First-principles data

## Fe5Ni3Pt2 (No. 166)
RPBE results
N(E) within ~0.2 eV of EF: 1.331 states/eV per atom
spin polarisation of the electronic states near the Fermi level: -77.06 %
highest spin moment of any atom: 2.921 Bohr magnetons

## ordered Si0.75Ge0.25O2 (No. 8)
DFT (PBEsol) results
calculated smallest direct gap: 5.137 eV

## CdV3O7 (R-3)
DFT (r2SCAN) results
magnetization M: 0.0 Bohr magnetons per atom

## ZrTe5, sheet, +0.8% biaxial strain in its plane
DFT (r2SCAN) results
strain-induced change in total energy: 1.205 meV atom⁻¹
average in-plane stress (tensile positive): 0.535 N/m

## CuVS2 (P-3m1)
DFT (PBE) results
remark: not the ground state
average volume per atom: 15 A^3/atom

## ZnSe (No. 186), keeping the ZnS lattice
DFT (PBE) results
elastic stiffness coefficient c33: 168.4 GPa
elastic stiffness coefficient c44: 18.64 GPa
Hill-averaged Poisson ratio: 0.404
longitudinal sound velocity vl (polycrystalline): 4.829 km s⁻¹
transverse elastic wave velocity in the polycrystal: 1.943 km s⁻¹
elastic-constant Debye temperature TD: 240.4 K
measured: unstrained ZnSe (F-43m): Poisson's ratio 0.28 (polycrystal, CVD), longitudinal speed of sound 4.37 km/s, transverse speed of sound 2.46 km/s, Debye temperature 289 K (calorimetric, low-temperature heat capacity)

## WS3 (No. 113)
PBE+D3(BJ) results
average volume per atom: 30 A^3/atom

## W4MoN5 (P-6m2), +0.5% uniaxial strain along [0001]
DFT (r2SCAN) results
N(E) within ~0.2 eV of EF: 0.516 states/eV per atom
strain-induced change in total energy: 0.375 meV atom⁻¹
axial stress under uniaxial loading (tensile positive): 2.898 GPa

## Pb5C3Ge2 (No. 156), 1.5 GPa
optB86b-vdW results
N(E) within ~0.2 eV of EF: 0.210 states/eV per atom

## Li2MgPb (No. 194), -1.2% equibiaxial strain in (10-10)
DFT (r2SCAN) results
strain-induced change in total energy: 1.330 meV atom⁻¹
avg. in-plane stress (+ = tension): -0.788 GPa

## ScYN2 (No. 156)
PET-MAD-S 1.6 (machine-learned potential) results
remark: without LO-TO splitting
maximum zone-center phonon frequency (no LO-TO splitting): 543 cm^-1

## Ga4Sb3Bi (No. 8)
PET-OMat-S (machine-learned potential) results
ΔEf: -0.1 eV atom⁻¹

## LaLuO3 (No. 156), +0.75% uniaxial deformation along [11-20]
DFT (LDA) results
calculated electronic band gap: 4.0 eV
measured: unstrained LaLuO3 (perovskite, Pnma): optical gap 5.6 eV

## Pr2TiAlO6 (No. 148), +0.5% uniaxial deformation along [0001]
DFT (r2SCAN) results
magnetization M: 0.5 Bohr magnetons per atom

## Zn3In2S6 (No. 156), +3.6% (0001) biaxial strain, out-of-plane dimension fixed
PBE+D3 results
remark: doubtful: the gap is so narrow that the bands may be crossed or inverted
calculated electronic band gap: 0.1 eV
measured: unstrained Zn3In2S6 (P3m1): band gap 2.74 eV (powder, diffuse reflectance)

## V2O2Te (No. 109), 10 GPa
DFT (PBEsol) results
cell length a: 5.397 Å
c-axis lattice parameter: 8.792 Å
crystal density: 6.782 g/cc
mean nearest-neighbor separation: 2.018 Å
minimum first-shell coordination distance d_min of Te: 2.605 Å
maximum distance from Te to its first-shell neighbors: 2.605 Å

## LiGaW2O8 (P2/c), +4.5% shear strain between [001] and [010]
DFT (PBEsol) results
strain-induced change in total energy: 5.347 meV atom⁻¹
stress in shear: 3.518 GPa

## epsilon-InSe
DFT (LDA) results
average volume per atom: 28 A^3/atom

## LiNbO2 (No. 164)
DFT (PBEsol) results
average volume per atom: 10 A^3/atom
measured: LiNbO2 (P63/mmc): volume 9.66 Å³/atom (diffraction)

## anatase-type ZrO2 (No. 141)
DFT (PBE) results
remark: without LO-TO splitting
maximum zone-center phonon frequency (no LO-TO splitting): 595 cm^-1
measured: ZrO2 (monoclinic, P21/c): highest zone-centre phonon 757 cm⁻¹ (highest Raman-active mode, Raman spectroscopy)

## cinnabar-phase HgSe
DFT (PBEsol) results
N(E) within ~0.4 eV of EF: 0.387 states/eV per atom

## Ge2BiSb3Se8 (Cm)
GLLB-SC results
electron effective mass m*: 0.37 m₀

## Sc2InN3 (No. 12), +1.5% uniaxial deformation along [001]
PET-OMat-S (machine-learned potential) results
strain-induced change in total energy: 2.375 meV atom⁻¹
axial stress under uniaxial loading (tensile positive): 4.157 GPa

## S (No. 152), +0.75% equibiaxial strain in (0001)
DFT (LDA) results
calculated smallest direct gap: 2.070 eV

## ordered KCl0.5Br0.5 (No. 123), 4.5 GPa
PBE+D3 results
calculated electronic band gap: 5.2 eV

## TiGe3O8 (No. 12)
r2SCAN+rVV10 results
hole effective mass (harmonic mean over directions): 1.436 m₀

## ordered W0.5Mo0.5Se2 (No. 164), 6 GPa
HSE06@PBE results
calculated smallest direct gap: 2.058 eV
measured: W0.5Mo0.5Se2 (alloy, P63/mmc) at ambient pressure: smallest direct gap 1.56 eV (optical absorption at room temperature)

## ZrNiSi2 (No. 31), -1% equibiaxial strain in (001)
DFT (PBEsol) results
calculated electronic band gap: 0.0 eV

## TaPF (No. 156)
rev-vdW-DF2 results
N(E) within ~0.2 eV of EF: 0.656 states/eV per atom
average Fermi velocity: 3.723 10⁵ m/s

## rock-salt TaC, uniaxial ε_[111] = -3%, ε⊥ = 0
LAK results
N(E) within ~0.2 eV of EF: 0.278 states/eV per atom
average Fermi velocity: 10.59 10⁵ m/s

## CdHg3S2Se2 (No. 156)
hybrid DFT (HSE06) results
calculated smallest direct gap: 0.237 eV

## NbTi3Si2Ge2 (No. 47), +2% uniaxial deformation along [001]
DFT (LDA) results
average volume per atom: 15 A^3/atom